Computed values

C10H15ClN4O2S [P-1] by r2SCAN+rVV10 shifted to the HSE06 gap => long-wavelength limit of the optical refractive index n∞ 1.87, clamped-ion dielectric permittivity ε(∞) 3.51, optical constant n at 589 nm 2.00, Δn (long-wavelength limit) 0.527, optical anisotropy Δn (589 nm) 0.701, Abbe's number 6.6
NiCdLi2F6 [R3] by r2SCAN+U shifted to the HSE06 gap => long-wavelength limit of the optical refractive index n∞ 1.51, clamped-ion dielectric permittivity ε(∞) 2.27, optical constant n at 589 nm 1.52, Δn (long-wavelength limit) 0.006, optical anisotropy Δn (589 nm) 0.007, Abbe's number 71
2H-WS2 [P63/mmc] by r2SCAN+rVV10 shifted to the HSE06 gap => long-wavelength limit of the optical refractive index n∞ 3.30, clamped-ion dielectric permittivity ε(∞) 10.9, optical constant n at 589 nm 3.86, Δn (long-wavelength limit) 0.705, optical anisotropy Δn (589 nm) 1.249, lowest photon energy with direct absorption coefficient α_dir ≥ 1 μm⁻¹ 2.25 eV; vs observed: refractive index 2.44 (layered, uniaxial, at 1550 nm, along c, spectroscopic ellipsometry), size of the birefringence 1.31 (roughly, optically negative, for light of 1,550 nm, by spectroscopic ellipsometry, on exfoliated multilayer flakes); WS2 (3R, R3m): electronic permittivity 19 (in the basal plane, 298 K, derived from reflectance at 0.83 um)
Tl2Na2B10O17 [C2/c] by r2SCAN shifted to the HSE06 gap => long-wavelength limit of the optical refractive index n∞ 1.64, clamped-ion dielectric permittivity ε(∞) 2.69, optical constant n at 589 nm 1.66, Δn (long-wavelength limit) 0.060, optical anisotropy Δn (589 nm) 0.061, Abbe's number 48
CuSrF5 [C2/c] by r2SCAN shifted to the HSE06 gap => long-wavelength limit of the optical refractive index n∞ 1.60, clamped-ion dielectric permittivity ε(∞) 2.55, optical constant n at 589 nm 1.65, Δn (long-wavelength limit) 0.160, optical anisotropy Δn (589 nm) 0.219, Abbe's number 14
CoCdTl2F6 [R-3m] by r2SCAN+U shifted to the HSE06 gap => long-wavelength limit of the optical refractive index n∞ 1.80, clamped-ion dielectric permittivity ε(∞) 3.23, optical constant n at 589 nm 1.83, Abbe's number 33, lowest photon energy with direct absorption coefficient α_dir ≥ 1 μm⁻¹ 4.97 eV, theoretical absorption onset energy minus bandgap 1.00 eV
C4H13N3NiO6V2 [P-1] by r2SCAN+rVV10 shifted to the HSE06 gap => long-wavelength limit of the optical refractive index n∞ 1.82, clamped-ion dielectric permittivity ε(∞) 3.31, optical constant n at 589 nm 1.88, Δn (long-wavelength limit) 0.053, optical anisotropy Δn (589 nm) 0.070, Abbe's number 16
POF [Pna21] by r2SCAN+rVV10 shifted to the HSE06 gap => long-wavelength limit of the optical refractive index n∞ 1.63, clamped-ion dielectric permittivity ε(∞) 2.67, optical constant n at 589 nm 1.66, Δn (long-wavelength limit) 0.110, optical anisotropy Δn (589 nm) 0.127, Abbe's number 33
Fe3P4O14 [P1] by r2SCAN+U shifted to the HSE06 gap => long-wavelength limit of the optical refractive index n∞ 1.75, clamped-ion dielectric permittivity ε(∞) 3.05, optical constant n at 589 nm 1.75, Δn (long-wavelength limit) 0.125, optical anisotropy Δn (589 nm) 0.136, lowest photon energy with direct absorption coefficient α_dir ≥ 1 μm⁻¹ 1.59 eV
PuYCs2S4 [P2/m] by r2SCAN+rVV10 shifted to the HSE06 gap => long-wavelength limit of the optical refractive index n∞ 2.20, clamped-ion dielectric permittivity ε(∞) 4.84, optical constant n at 589 nm 2.42, Δn (long-wavelength limit) 0.140, optical anisotropy Δn (589 nm) 0.288, lowest photon energy with direct absorption coefficient α_dir ≥ 1 μm⁻¹ 2.08 eV
AcLa2Rb3Te6 [C2/m] by r2SCAN+rVV10 shifted to the HSE06 gap => long-wavelength limit of the optical refractive index n∞ 2.38, clamped-ion dielectric permittivity ε(∞) 5.65, optical constant n at 589 nm 2.63, Δn (long-wavelength limit) 0.134, optical anisotropy Δn (589 nm) 0.218, lowest photon energy with direct absorption coefficient α_dir ≥ 1 μm⁻¹ 2.80 eV
Li3In(AsO4)2 [C2/m] by r2SCAN shifted to the HSE06 gap => long-wavelength limit of the optical refractive index n∞ 1.76, clamped-ion dielectric permittivity ε(∞) 3.09, optical constant n at 589 nm 1.78, Δn (long-wavelength limit) 0.038, optical anisotropy Δn (589 nm) 0.037, Abbe's number 47
FePSe [P21/c] by r2SCAN shifted to the HSE06 gap => long-wavelength limit of the optical refractive index n∞ 3.82, clamped-ion dielectric permittivity ε(∞) 14.6, optical constant n at 589 nm 4.71, Δn (long-wavelength limit) 0.148, optical anisotropy Δn (589 nm) 0.599, lowest photon energy with direct absorption coefficient α_dir ≥ 1 μm⁻¹ 2.16 eV
ScAgBa2O4 [P4/mmm] by r2SCAN shifted to the HSE06 gap => long-wavelength limit of the optical refractive index n∞ 2.07, clamped-ion dielectric permittivity ε(∞) 4.28, optical constant n at 589 nm 2.15, Δn (long-wavelength limit) 0.066, optical anisotropy Δn (589 nm) 0.083, Abbe's number 18
UPbRb2S4 [P2/m] by r2SCAN+rVV10 shifted to the HSE06 gap => long-wavelength limit of the optical refractive index n∞ 2.23, clamped-ion dielectric permittivity ε(∞) 4.98, optical constant n at 589 nm 2.34, Δn (long-wavelength limit) 0.186, optical anisotropy Δn (589 nm) 0.252, lowest photon energy with direct absorption coefficient α_dir ≥ 1 μm⁻¹ 2.77 eV
SnLi2Br6 [R-3] by r2SCAN+rVV10 shifted to the HSE06 gap => long-wavelength limit of the optical refractive index n∞ 1.98, clamped-ion dielectric permittivity ε(∞) 3.91, optical constant n at 589 nm 2.06, Δn (long-wavelength limit) 0.021, optical anisotropy Δn (589 nm) 0.022, Abbe's number 15
SnPu2Cl8 [C2/m] by r2SCAN+rVV10 shifted to the HSE06 gap => long-wavelength limit of the optical refractive index n∞ 1.92, clamped-ion dielectric permittivity ε(∞) 3.70, optical constant n at 589 nm 1.96, Δn (long-wavelength limit) 0.128, optical anisotropy Δn (589 nm) 0.144, Abbe's number 31
TaK3Se4 [Pnma] by r2SCAN+rVV10 shifted to the HSE06 gap => long-wavelength limit of the optical refractive index n∞ 2.15, clamped-ion dielectric permittivity ε(∞) 4.60, optical constant n at 589 nm 2.30, Δn (long-wavelength limit) 0.030, optical anisotropy Δn (589 nm) 0.042, Abbe's number 9.2
PbLi2GeO4 [Pmn21] by r2SCAN shifted to the HSE06 gap + SOC => long-wavelength limit of the optical refractive index n∞ 2.01, clamped-ion dielectric permittivity ε(∞) 4.02, optical constant n at 589 nm 2.07, Δn (long-wavelength limit) 0.023, optical anisotropy Δn (589 nm) 0.026, Abbe's number 20
Np2O2S [P-3m1] by r2SCAN shifted to the HSE06 gap => long-wavelength limit of the optical refractive index n∞ 2.66, clamped-ion dielectric permittivity ε(∞) 7.10, optical constant n at 589 nm 3.58, Δn (long-wavelength limit) 0.078, optical anisotropy Δn (589 nm) 0.904, lowest photon energy with direct absorption coefficient α_dir ≥ 1 μm⁻¹ 2.09 eV
alpha-VBiPbO5 by r2SCAN shifted to the HSE06 gap => long-wavelength limit of the optical refractive index n∞ 2.19, clamped-ion dielectric permittivity ε(∞) 4.81, optical constant n at 589 nm 2.27, Δn (long-wavelength limit) 0.064, optical anisotropy Δn (589 nm) 0.076, Abbe's number 21
PbGeO3 [Pm-3m] by r2SCAN shifted to the HSE06 gap => long-wavelength limit of the optical refractive index n∞ 2.34, clamped-ion dielectric permittivity ε(∞) 5.48, optical constant n at 589 nm 2.42, lowest photon energy with direct absorption coefficient α_dir ≥ 1 μm⁻¹ 3.13 eV, theoretical absorption onset energy minus bandgap 2.27 eV, lowest photon energy with direct absorption coefficient α_dir ≥ 10 μm⁻¹ 4.83 eV; vs observed: PbGeO3 (phase not stated): refractive index 2.042 (mean index)
Pr4O4Se3 [Amm2] by r2SCAN shifted to the HSE06 gap => long-wavelength limit of the optical refractive index n∞ 2.61, clamped-ion dielectric permittivity ε(∞) 6.81, optical constant n at 589 nm 3.11, Δn (long-wavelength limit) 0.975, optical anisotropy Δn (589 nm) 1.954, lowest photon energy with direct absorption coefficient α_dir ≥ 1 μm⁻¹ 2.39 eV
KAsSeS [Cc] by r2SCAN+rVV10 shifted to the HSE06 gap => long-wavelength limit of the optical refractive index n∞ 2.36, clamped-ion dielectric permittivity ε(∞) 5.56, optical constant n at 589 nm 2.66, Δn (long-wavelength limit) 0.295, optical anisotropy Δn (589 nm) 0.505, lowest photon energy with direct absorption coefficient α_dir ≥ 1 μm⁻¹ 2.29 eV
C4H18Cl4MnN8O4 [P21/c] by r2SCAN+rVV10 shifted to the HSE06 gap => long-wavelength limit of the optical refractive index n∞ 1.64, clamped-ion dielectric permittivity ε(∞) 2.70, optical constant n at 589 nm 1.66, Δn (long-wavelength limit) 0.162, optical anisotropy Δn (589 nm) 0.171, Abbe's number 49
SmKHP3O10 [P-1] by r2SCAN shifted to the HSE06 gap => long-wavelength limit of the optical refractive index n∞ 1.60, clamped-ion dielectric permittivity ε(∞) 2.55, optical constant n at 589 nm 1.61, Δn (long-wavelength limit) 0.021, optical anisotropy Δn (589 nm) 0.022, Abbe's number 77
Fr2RaU2O7 [I4/mmm] by r2SCAN+U shifted to the HSE06 gap => long-wavelength limit of the optical refractive index n∞ 1.97, clamped-ion dielectric permittivity ε(∞) 3.87, optical constant n at 589 nm 2.01, Δn (long-wavelength limit) 0.051, optical anisotropy Δn (589 nm) 0.051, Abbe's number 34
Cs2KTlCl4 [P2/m] by r2SCAN+rVV10 shifted to the HSE06 gap => long-wavelength limit of the optical refractive index n∞ 1.69, clamped-ion dielectric permittivity ε(∞) 2.87, optical constant n at 589 nm 1.72, Δn (long-wavelength limit) 0.007, optical anisotropy Δn (589 nm) 0.008, Abbe's number 32
TlLi4Br5 [P3m1] by r2SCAN+rVV10 shifted to the HSE06 gap => long-wavelength limit of the optical refractive index n∞ 1.79, clamped-ion dielectric permittivity ε(∞) 3.19, optical constant n at 589 nm 1.83, Δn (long-wavelength limit) 0.042, optical anisotropy Δn (589 nm) 0.044, Abbe's number 22
TlLi2F5 [Cmcm] by r2SCAN shifted to the HSE06 gap => long-wavelength limit of the optical refractive index n∞ 1.50, clamped-ion dielectric permittivity ε(∞) 2.24, optical constant n at 589 nm 1.51, Δn (long-wavelength limit) 0.080, optical anisotropy Δn (589 nm) 0.088, Abbe's number 42
BiTlLi2Cl6 [R-3] by r2SCAN+rVV10 shifted to the HSE06 gap => long-wavelength limit of the optical refractive index n∞ 1.89, clamped-ion dielectric permittivity ε(∞) 3.57, optical constant n at 589 nm 1.95, Δn (long-wavelength limit) 0.009, optical anisotropy Δn (589 nm) 0.013, Abbe's number 20
AlNiTiLi [F-43m] by r2SCAN shifted to the HSE06 gap => long-wavelength limit of the optical refractive index n∞ 4.66, clamped-ion dielectric permittivity ε(∞) 21.7, optical constant n at 589 nm 4.40, lowest photon energy with direct absorption coefficient α_dir ≥ 1 μm⁻¹ 1.53 eV, theoretical absorption onset energy minus bandgap 0.43 eV, lowest photon energy with direct absorption coefficient α_dir ≥ 10 μm⁻¹ 1.55 eV